DFT results

monoclinic AlSbI6 [C2/m] by HSE06 -> calculated band gap 2.75 eV
cubic LiMn2Ge [F-43m] by PBE -> calculated band gap 0.00 eV
triclinic LiSrAgC4 [P1] by HSE06 -> calculated band gap 3.74 eV
monoclinic Ag3F8 [P21/c] by HSE06 -> calculated band gap 2.48 eV
monoclinic Sr2TiIrO6 [C2/m] by r2SCAN -> calculated band gap 0.00 eV
Cu3Au2O6 [C2] by HSE06 -> calculated band gap 1.69 eV
orthorhombic FrNiO [Cmcm] by r2SCAN -> calculated band gap 0.40 eV
tetragonal GeTa4O12 [I-4] by r2SCAN -> calculated band gap 3.76 eV
monoclinic TlInTeSe [Cm] by DD-r2SCANH with spin-orbit coupling -> calculated band gap 1.93 eV
mattagamite (CoTe2) by r2SCAN+rVV10 -> calculated band gap 0.00 eV [experiment: band gap = 0 eV (a metal, no gap)]
LiPtGe [Pnma], no spin by r2SCAN -> calculated band gap 0.00 eV
trigonal Ta3TeI4Br3 [P3m1] by HSE06 -> calculated band gap 1.44 eV
RbHo(SO4)2 [P-3m1] by HSE06 (remark: 4f levels left out) -> calculated band gap 7.34 eV
tetragonal Fe2O3 [P42/ncm] by r2SCAN+U -> calculated band gap 2.63 eV [experiment: Fe2O3 (hematite (corundum type), R-3c): band gap = 2.0 eV (literature experiment)]
tetragonal ThSiO4 [I41/a] by PBE0 -> calculated band gap 7.60 eV
LiLa2FeO6 [I4/m] by PBE -> calculated band gap 1.01 eV
rhombohedral HgIn2SeS3 [R-3m] by HSE06 with spin-orbit coupling -> calculated band gap 1.05 eV
orthorhombic Er3Ir11B4 [Cmmm] by PBE (remark: 4f levels left out) -> calculated band gap 0.00 eV
Sc3AlO6 [Pna21] by HSE06 -> calculated band gap 5.92 eV
2H-MoTe2 [P63/mmc] by HSE06 -> calculated band gap 1.19 eV [experiment: band gap = 0.88 eV (2H, 300 K, infrared measurement at ambient conditions)]
GaAlTe2 [P63mc] by r2SCAN+D4 -> calculated band gap 1.07 eV
monoclinic CsGaO2 [C2/c] by r2SCAN -> calculated band gap 3.74 eV
tetragonal MnFe2Se4 [I-42m] by HSE06 -> calculated band gap 1.28 eV
MgBeTe2 [Pna21] by HSE06 -> calculated band gap 3.27 eV
trigonal NiCoTe2 [P-3m1] by PBE -> calculated band gap 0.00 eV
RbLiMnO2 [Amm2] by HSE06 -> calculated band gap 2.05 eV
monoclinic HgAu2SnTe4 [Pc] by HSE06 -> calculated band gap 1.39 eV
cubic LuSc3N4 [Pm-3m], start: HSE06 by GW (G0W0@HSE06) -> calculated band gap 1.21 eV
orthorhombic AlOI [Pmmn] by rev-vdW-DF2 -> calculated band gap 2.06 eV
Li4Fe5MoO10 [P-1] by r2SCAN+U -> calculated band gap 0.97 eV
orthorhombic SrBiO2Cl [Cmcm] by an optimally tuned hybrid with spin-orbit coupling -> calculated band gap 4.89 eV [experiment: band gap = 3.5 eV (powder)]
monoclinic LiBO2 [P21], start: r²SCAN by GW (G0W0@r2SCAN) -> calculated band gap 8.92 eV [experiment: LiBO2 (P21/c): optical gap = 7.56 eV (vacuum-UV transmission cutoff)]